Calculated properties

hafnium titanium sulfide HfTiS$_4$ [#65], (010) surface plane, 12.6 Å thick layer
functional: HSE06
calculated band gap: 0.56 eV

Pd$_2$AuSn$_2$ intermetallic [#156]
functional: PBE
remark: doubtful
density of states within about 0.4 eV of the Fermi level: 0.316 states/eV per atom

ZrP2 [Pnma], (010) surface, 3.5 Å film
functional: PBEsol
surface energy: 1.32 J/m²

scandium gallium nitride Sc$_2$GaN$_3$ [#139], (001) surface plane, 6.6 Å thick layer
functional: LDA
remark: doubtful: it includes the strain energy of another functional's geometry
surface energy: 1.27 J/m²

scandium aluminum oxide ScAlO$_3$ [#161]
functional: rigid-ion Morse (force field)
elastic constant C44: 95.67 GPa
Poisson's ratio (Hill average): 0.285
longitudinal speed of sound in a polycrystal: 9.435 km/s
transverse speed of sound in a polycrystal: 5.174 km/s
elastic Debye temperature: 796.1 K
expt.: ScAlO3 (perovskite, Pnma): longitudinal speed of sound 10.08 km/s (isotropic aggregate), transverse speed of sound 5.72 km/s (isotropic aggregate value)

cadmium zinc telluride CdZnTe$_2$ [#115], Sb$_{\mathrm{Cd}}$, 1 in every 8 substituted
functional: PBEsol
remark: doubtful
net spin moment of the cell: 0.247 μB
largest spin moment on one atom: 0.143 μB

sodium lithium niobium oxide NaLiNb$_2$O$_6$ [#146]
functional: PET-OMAD-S (machine-learned potential)
highest zone-centre vibration of the computed cell: 878.6 cm⁻¹
energy of mixing from LiNbO3 and NaNbO3 in the R3c structure: 17.00 meV/atom

Na$_2$HCl, (11$\bar{2}$0) slab, slab thickness ca. 7 Å, Miller indices {110} in the underlying cubic lattice, F substitution at the outermost Cl positions
functional: HSEsol
calculated band gap: 3.68 eV

ZrNiAl-type YPdAl
functional: revPBE
density of states within about 0.4 eV of the Fermi level: 0.680 states/eV per atom

Sb3GaSeS3Te2 [Cm]
functional: SevenNet-0 (machine-learned potential)
remark: doubtful: it includes the strain energy of another functional's geometry
formation energy: -0.23 eV per atom

CoNiGeSi [P21]
functional: r2SCAN
remark: doubtful: it includes the strain energy of another functional's geometry
formation energy: -0.24 eV per atom

cobalt nickel silicide Co$_3$NiSi$_8$ [#221], Ni$_{\mathrm{Si}}^{0}$, 24-atom host supercell, chemical potentials taken from the elemental phases
functional: MACE-MPA-0 (machine-learned potential)
formation energy: 0.61 eV

Bi$_4$Sb$_4$Se$_3$STe$_8$, 2D slab
functional: HSEsol
remark: doubtful
ionization energy: 5.28 eV

nickel sulfide Ni$_3$S$_4$ [#227], V$_{\mathrm{S}}^{0}$, periodic cell with 28 atoms
functional: PBEsol
density of states within about 0.4 eV of the Fermi level: 0.536 states/eV per atom

SrF2 [Pnma], (010) surface, 5.7 Å film
functional: PBEsol
mean distance to the nearest neighbour: 2.355 Å
distance between the film's outermost nuclei: 4.905 Å
shortest distance between two atoms: 2.318 Å

lanthanum scandium indium oxide La$_4$ScIn$_3$O$_{12}$ [#2]
functional: PBEsol
remark: doubtful
hole mass (harmonic mean over directions): 1.528 m_e

Zr$_2$CSn MAX phase, N$_{\mathrm{C}}$, 1 in every 8 substituted
functional: LDA
remark: doubtful: it includes the strain energy of another functional's geometry
substitution energy: -2.36 eV

strontium palladium oxide Sr$_2$PdO$_3$ [#71]
functional: r2SCAN
lattice constant a: 3.540 Å
lattice constant b: 4.005 Å
lattice constant c: 12.82 Å
expt.: a = 3.978, b = 3.531, c = 12.824 Å (orthorhombic Sr2CuO3 type, 295 K, powder XRD, on the paper's own axes)

Mo4STe7 [Pm], sheet, 1 layer
functional: PBE+D3(BJ)
cleavage energy: 0.59 J/m²

GeSi$_9$ [#160], V$_{\mathrm{Si}}^{0}$ (site 4 of 9), periodic cell with 30 atoms
functional: LDA
mean outward shift of the defect site's first shell of neighbours: -0.282 Å
largest shift of a host atom: 0.466 Å

niobium antimonide Nb$_3$Sb [#223]
functional: r2SCAN
density of states within about 0.4 eV of the Fermi level: 0.671 states/eV per atom

double perovskite Cs$_2$AgInBr$_6$ [#225]
functional: SevenNet-l3i5 (machine-learned potential)
formation energy: -1.25 eV per atom

titanium chromium carbide TiCrC$_2$ [#166], (11$\bar{2}$0) surface plane, 8.8 Å thick layer
functional: PBEsol
remark: doubtful
density of states within about 0.2 eV of the Fermi level: 0.454 states/eV per atom

CdZnSeTe [#156], Sb$_{\mathrm{Te}}$ (next to 3 Cd and 1 Zn), 12.5% Sb-doped
functional: LDA
remark: doubtful: the moment doesn't fit the electron count, so bands are partly filled on this k-mesh
net spin moment of the cell: 0.637 μB
largest spin moment on one atom: 0.258 μB

TlSe-type TlInSe$_2$
functional: PW91
remark: doubtful: it includes the strain energy of another functional's geometry
formation energy: -0.51 eV per atom

cesium palladium carbide Cs$_2$PdC$_2$ [#164], (11$\bar{2}$0) surface plane, 5.7 Å thick layer
functional: HSE06@PBE
calculated smallest direct gap: 1.906 eV

Ag2Ni3Sn2 [C2/m], (001) surface, 5.1 Å film
functional: PBE
mean distance to the nearest neighbour: 2.533 Å
distance between the film's outermost nuclei: 3.201 Å
shortest distance between two atoms: 2.473 Å

HfZrSiGeO$_8$ [#119]
functional: HSE06@PBE
calculated band gap: 6.92 eV

gallium selenide Ga$_2$Se$_3$ [#167]
functional: PBEsol
lattice constant a: 6.491 Å
lattice constant c: 17.54 Å
density: 5.860 g/cm³
mean distance to the nearest neighbour: 2.535 Å
shortest distance between two atoms: 2.535 Å

Si$_5$Ge$_3$Sn$_2$ [#8], P$_{\mathrm{Si}}$ (site 4 of 5), 1 in every 15 substituted
functional: HSE06
remark: doubtful
net spin moment of the cell: 0.500 μB
largest spin moment on one atom: 0.027 μB

indium gallium aluminum arsenide InGaAlAs$_3$ [#156], (11$\bar{2}$0) surface plane, 8.2 Å thick layer
functional: HSEsol
electron affinity: 3.89 eV

cadmium magnesium zinc selenide CdMg$_4$ZnSe$_6$ [#156]
functional: LDA
volume: 25.0 Å³ per atom